First-principles data

antiperovskite Ca3SnO [Pm-3m] ((110) plane strained biaxially by +0.75%) was studied in DFT-LDA, where its atomic volume equals 21.5 Å³/atom. Experimentally, unstrained Ca3SnO (Pm-3m) has a volume of 22.59 Å³/atom (diffraction).
Ca3AsBr3 [Pm-3m] was studied in r²SCAN, where its enthalpy of formation equals -2.13 eV/atom.
Within HSE06+D3(BJ), In4TeSe2S [Cm] (-1.5% biaxial strain in the (100) plane) is found to have a theoretical E_gap of 1.40 eV.
Within GGA-PBEsol, Ti6Mn4FeRu intermetallic [I4/mmm] is found to have an enthalpy of formation of -0.40 eV/atom.
Within vdW-DF3-opt2, CdMg2S2Se [Imm2] is found to have an enthalpy of formation of -1.21 eV/atom.
SrAuSb [P-6m2] was studied in SevenNet-l3i5 (machine-learned potential), where its bulk modulus B0 equals 38 GPa.
lanthanum yttrium niobium oxide (LaYNb2O8) [I-4] was studied in GGA-PBEsol (remark: doubtful: the cell and its end members may not have kept one structure), where its energy of mixing ΔE_mix (reference states: YNbO4 and LaNbO4, both in space group I41/a) equals 12.23 meV atom⁻¹.
yttrium scandium indium nitride (YSc2In2N5) [I4/mmm] was studied in LAK (remark: doubtful: it includes the strain energy of another functional's geometry), where its enthalpy of formation equals -1.15 eV/atom.
manganese gallium germanide (MnGaGe) [P4/nmm] was studied in r²SCAN, where its DOS within ~0.2 eV of EF equals 0.507 states/eV per atom, its spin polarisation near the Fermi level equals -23.99 % and its largest on-site spin moment equals 3.316 Bohr magnetons. In the lab, MnGaGe (P4/nmm) shows an ordered moment of 1.66 μB (Cu2Sb type, for Mn, M(I) site).
W2NiAl3 intermetallic [R-3m] was studied in GGA-PBEsol, where its DOS within ~0.2 eV of EF equals 0.416 states/eV per atom.
Within optB88-vdW, cesium lead iridium hydride (CsPbIrH6) [P3m1] (lattice parameters set to RbPbIrH6 values) is found to have a theoretical E_gap of 2.13 eV.
Within DFT-LDA, mercury zinc tin antimonide (HgZnSn2Sb4) [I-4] is found to have an enthalpy of formation of 0.01 eV/atom.
Within r²SCAN, AlGa2AsO7 [Cm] is found to have a lowest zone-center optical phonon frequency (negative if imaginary) of 37.79 cm⁻¹, a relative permittivity εr (electronic contribution, averaged over directions) of 3.283 and an isotropically averaged refractive index n(λ → ∞) of 1.812.
Within GGA-PBEsol, titanium zinc antimonide (Ti2ZnSb3) [P-4m2] is found to have a bulk modulus B0 of 100 GPa.
strontium molybdenum fluoride (SrMoF6) [P312] (ε_biax = +1.6% in the (11-20) plane, all other strains zero) was studied in N12-SX, where its theoretical E_gap equals 2.28 eV.
GaAl3P2Bi2 [R3m] ((0001) plane strained biaxially by -1.5%) was studied in MACE-MPA-0 (machine-learned potential), where its lowest zone-center optical phonon frequency (negative if imaginary) equals 32.94 cm⁻¹.
Within DFT-LDA, silver indium aluminum selenide (AgIn4AlSe8) [P-42m] is found to have a theoretical E_gap of 0.27 eV.
Within r²SCAN, KClF2 [R-3m] is found to have a lowest zone-center optical phonon frequency (negative if imaginary) of 90.57 cm⁻¹, a relative permittivity εr (electronic contribution, averaged over directions) of 2.038, an isotropically averaged refractive index n(λ → ∞) of 1.427 and a refractive index difference ne − no of 0.268.
Cu4As [I4/m] was studied in GGA-PBEsol, where its DOS within ~0.2 eV of EF equals 0.298 states/eV per atom, its Voigt–Reuss–Hill shear modulus equals 38.57 GPa, its modulus of elasticity (Hill average) equals 106.2 GPa, its elastic constant C11 equals 190.6 GPa, its elastic constant C12 equals 119.1 GPa and its elastic constant C13 equals 123.3 GPa.
SnSe (tin monoselenide) [I4/m] was studied in r²SCAN, where its atomic volume equals 34.2 Å³/atom. When SnSe (Fm-3m) is measured, the volume is 27.27 Å³/atom (diffraction).
silver silicide (Ag6Si) [C2/m] was studied in SG4, where its atomic volume equals 16.3 Å³/atom.
Within MS-PBEl, L12 TiPt3 [Pm-3m] (at 12 GPa) is found to have an atomic volume of 14.2 Å³/atom. In experiments on TiPt3 (Pm-3m) at ambient pressure, the volume is 14.80 Å³/atom (diffraction).
Within GGA-PBEsol, GaAlNP [P3m1] (-1.5% axial strain in the [11-20] direction) is found to have a strain energy of 1.384 meV atom⁻¹ and a uniaxial tensile stress (negative in compression) of -2.185 GPa.
Ta4AlGa [I422] was studied in PET-MAD-S 1.6 (machine-learned potential), where its enthalpy of formation equals -0.26 eV/atom.
Mo3Al intermetallic [Immm] was studied in MACE-MPA-0 (machine-learned potential), where its enthalpy of formation equals -0.11 eV/atom.
Within GGA-PBEsol, Cs3TeO3F3 [R3] is found to have an atomic volume of 21.3 Å³/atom.
Within rev-vdW-DF2, CaLa2AgAl3Ge2 [Amm2] is found to have an enthalpy of formation of -0.57 eV/atom.
bismuth telluride (Bi2Te5) [C2/m] was studied in rVV10, where its atomic volume equals 36.7 Å³/atom.
Within TASK, GdOH [P4/nmm] is found to have a magnetic moment of 2.33 μB/atom.
Within HSE, BaCaZn2Sn2 intermetallic [P-3m1] is found to have a lowest zone-center optical phonon frequency (negative if imaginary) of 41.66 cm⁻¹.
InSe (indium monoselenide) [F-43m] was studied in r2SCAN+D4, where its enthalpy of formation equals -0.32 eV/atom. In the lab, InSe (rhombohedral, R3m) shows a formation enthalpy of -118 kJ/mol (298 K).
Within GGA-PBEsol, Li2SiSe2S [Cc] is found to have an atomic volume of 21.3 Å³/atom.